Computed values

Crystal & Symmetry & Method & V/N [A^3/atom] & lab value \\
\hline
BaBr$_{2}$CaH$_{4}$Sr & P4/nmm, tetragonal & r2SCAN & 20.4 & - \\
MgPd$_{4}$ & I4/m, tetragonal & r2SCAN & 15.1 & - \\
Si2O3 & R-3 & r²SCAN+rVV10 & 15.2 & - \\
P$_{4}$Si$_{2}$W & R3m, rhombohedral & r2SCAN & 19.1 & - \\
BC$_{2}$Sc$_{2}$ & I4/mmm, tetragonal & r2SCAN & 11.8 & - \\
AgH$_{3}$Zr$_{2}$ & P4/nmm, tetragonal & r2SCAN & 11.6 & - \\
Ca3AsN & Cmcm & r2SCAN & 21.8 & Ca3AsN (Pnma): volume = 21.54 Å³/atom (diffraction) \\
AsTe2 & C2/m & r²SCAN+rVV10 & 29.4 & - \\
As$_{2}$Be$_{2}$Sr & I4/mmm, tetragonal & r2SCAN & 18.5 & - \\
BaAu4In4 & P42/nmc & r2SCAN & 24.6 & - \\
SiTeS & P21/c & r²SCAN+D4 & 28.6 & - \\
GdO$_{6}$ScTe & P321, trigonal & r2SCAN & 13.0 & - \\
Sc2NiIr & Fm-3m & r2SCAN & 16.1 & - \\
Co$_{2}$Ni$_{3}$Te & P6$_{3}$/m, hexagonal & r2SCAN & 13.6 & - \\
CaO$_{2}$Y & P4/mmm, tetragonal & r²SCAN+rVV10 & 13.5 & - \\
CsGaGe4Se10 & I-4, tetragonal & r²SCAN+rVV10 & 36.6 & - \\
L21 MnRu$_{2}$Sb & - & r2SCAN & 15.0 & - \\
Hf$_{3}$N$_{5}$Sc & Cm, monoclinic & r2SCAN & 12.8 & - \\
CaIr$_{2}$P$_{2}$ & P3$_{2}$21, trigonal & r2SCAN & 17.8 & volume = 17.74 Å³/atom (diffraction) \\
F$_{36}$KNa$_{11}$Rh$_{6}$ & P321, trigonal & r2SCAN & 13.5 & - \\
O$_{6}$SrTi$_{2}$Tl$_{2}$ & I4/mmm, tetragonal & PBEsol & 15.3 & - \\
BaSe$_{2}$Zn & I-42d, tetragonal & r2SCAN & 28.2 & - \\
YBCO-247 (Ba4Y2Cu7O14) & - & r2SCAN & 14.0 & - \\
Ta4Ru2Rh7Pt7 & P4/mmm & r2SCAN & 14.8 & - \\
Co$_{9}$Ga$_{8}$Sb$_{2}$ & C2/m, monoclinic & r2SCAN & 13.7 & - \\
Gd2UO6 & P-3m1 & r2SCAN & 13.2 & - \\
iron(III) antimonate & P2/c, monoclinic & HSE06 & 10.8 & - \\
Tm3AlO6 & Cmc21 & r2SCAN & 12.4 & - \\
CaCu$_{4}$Pd & F-43m, cubic & r2SCAN & 14.4 & - \\
B$_{2}$Cs$_{2}$Ga$_{2}$O$_{7}$ & P321, trigonal & r2SCAN & 16.4 & B2Cs2Ga2O7 (P21/c): volume = 16.25 Å³/atom (295 K, diffraction) \\
Mo$_{2}$N$_{10}$RbTa$_{7}$ & P-6m2, hexagonal & r²SCAN+rVV10 & 11.1 & - \\
As$_{3}$Ga$_{7}$O$_{18}$ & P-1, triclinic & r2SCAN & 10.1 & - \\